Compound; Space group; Theory; Result; observed
KRhRuCl6; No. 149; hybrid DFT (HSE06); "calculated smallest direct gap 2.10 eV; calculated E_gap with SO coupling 1.96 eV"; -
BiSb3Te6; No. 160; GW (G0W0@r2SCAN); "calculated smallest direct gap 0.56 eV; quasiparticle weight at the valence band maximum 0.76; QP renormalization factor Z_CBM 0.77"; BiSb3Te6 (alloy, R-3m): band gap 0.17 eV (FTIR absorption edge)